DFT results

| formula | space group | system | theory | remark | result | experiment |
|---|---|---|---|---|---|---|
| CaPb₂SnTe₄ | P2/m | - | DD-r2SCANH | - | computed minimum direct band gap 0.925 eV | - |
| ZnS | R3m | +4.5% (0001) biaxial strain, out-of-plane dimension fixed | DD-r2SCANH | - | computed minimum direct band gap 3.345 eV | unstrained ZnS (sphalerite, F-43m): band gap = 3.6 eV |
| Ge₂N₂O | Cmc2₁ | - | BLYP | - | computed minimum direct band gap 2.337 eV | - |
| MgCd2Hg2Se5 | I-4m2 | -3.6% uniaxial strain along [110] | HSE06 | - | computed minimum direct band gap 0.849 eV; strain energy per atom 2.986 meV atom⁻¹; σ_uniaxial (tensile > 0) -0.876 GPa | - |
| rutile SnO₂ | P4₂/mnm | under uniaxial strain of +2.4% in the [100] direction, other dimensions fixed | r²SCAN | - | computed minimum direct band gap 1.542 eV | unstrained SnO2 (P42/mnm): band gap = 3.6 eV (bulk) |
| MgZn₃S₂Se₂ | Amm2 | - | WC | - | computed minimum direct band gap 1.599 eV | - |
| BaAlGaB₂O₇ | R3 | under uniaxial strain of +2.4% in the [11-20] direction, other dimensions fixed | HSE06 | - | computed minimum direct band gap 6.054 eV | - |
| HfO2 | Pca21 | -2% biaxial strain in the (100) plane | HSE06 | - | computed minimum direct band gap 6.294 eV | unstrained HfO2 (monoclinic, P21/c): smallest direct gap = 5.61 eV (powder, 300 K, diffuse reflectance) |
| Sc₂B₂O₄SeS | Cm | - | DD-PBE0+SOC | - | computed minimum direct band gap 3.525 eV | - |
| BeSe | P4₂/mnm | under uniaxial strain of +2% in the [001] direction | LDA | - | computed minimum direct band gap 3.009 eV | unstrained BeSe (zincblende, F-43m): smallest direct gap = 5.5 eV (direct gap at zone centre) |
| AlSiP | R3m | - | HSE06 | - | computed minimum direct band gap 2.645 eV | - |
| Sn3AsO4F3 | R3 | - | LDA | - | computed minimum direct band gap 3.509 eV | - |
| PdSiS₃ | C2/m | - | TASK | - | computed minimum direct band gap 1.816 eV | - |
| K₂CuIrH₆ | P-3m1 | under biaxial strain of -0.5% in the (0001) plane | TASK | - | computed minimum direct band gap 2.794 eV | - |
| HfTiO4 | P2/c | - | HSE06 | - | computed minimum direct band gap 4.504 eV | - |
| CaZnOS | P6₃mc | under uniaxial strain of -0.75% in the [11-20] direction | r2SCAN+D3(BJ) | - | computed minimum direct band gap 3.455 eV | unstrained CaZnOS (P63mc): band gap = 4.27 eV (powder, diffuse reflectance) |
| BaSrH₃Cl | C2/m | - | r²SCAN | - | computed minimum direct band gap 2.546 eV | - |
| GaAlPAs | R3m | - | HSE03 | - | computed minimum direct band gap 1.933 eV | - |
| Cs₄OCl₂ | I4/mmm | - | PBEsol | doubtful | computed minimum direct band gap 0.616 eV | - |
| Pb3SnSeTe3 | P4/mmm | - | HSEsol | doubtful: the gap is so narrow that the bands may be crossed or inverted | computed minimum direct band gap 0.024 eV | - |
| LiIn₃Sb₂Te₂ | P-4m2 | - | HSE06 | - | computed minimum direct band gap 0.894 eV | - |
| InAl₅N₄As₂ | R3 | under biaxial strain of +1.6% in the (0001) plane | PBEsol | - | computed minimum direct band gap 1.433 eV | - |
| rock-salt PbTe | - | under uniaxial strain of +3.6% in the [111] direction, other dimensions fixed | PBEsol | - | computed minimum direct band gap 0.680 eV | unstrained PbTe (rocksalt, Fm-3m): smallest direct gap = 0.32 eV (300 K, direct) |
| Ga₂AlN₃ | P3m1 | under uniaxial strain of +2% in the [0001] direction | DD-r2SCANH | - | computed minimum direct band gap 3.945 eV | Ga2AlN3 (alloy, P63mc): band gap = 4.09 eV (film, photoluminescence peak) |
| Mg₃ZnO₄ | P4/mmm | - | r²SCAN | - | computed minimum direct band gap 4.391 eV | - |
| CdZn₃Se₃Te | Cm | under uniaxial strain of +3% in the [001] direction | rev-vdW-DF2 | doubtful: the gap is so narrow that the bands may be crossed or inverted | computed minimum direct band gap 0.104 eV | - |
| In2O3 | Pbcn | -3% biaxial strain in the (010) plane | LDA | - | computed minimum direct band gap 1.082 eV | unstrained In2O3 (cubic bixbyite, Ia-3): band gap = 2.7 eV (single crystal, photoemission) |
| 2H-AuAlO2 | P63/mmc | - | HSE06 | - | computed minimum direct band gap 2.757 eV | - |
| CdCl2 | P42/mnm | - | HSE06 | - | computed minimum direct band gap 3.937 eV | CdCl2 (R-3m): band gap = 6.4 eV (single crystal, near-normal-incidence reflectance) |
| SnZnSe2 | R3m | at 4 GPa | r2SCAN0 | - | computed minimum direct band gap 1.633 eV | - |
| SrAl₂Te₄ | Cccm | - | HSE06 | - | computed minimum direct band gap 2.365 eV | - |
| ZrS₃ | P2₁/m | - | SOGGA11 | - | computed minimum direct band gap 1.246 eV | smallest direct gap = 2.57 eV (ZrSe3 type, single crystal, E perpendicular to b, optical absorption) |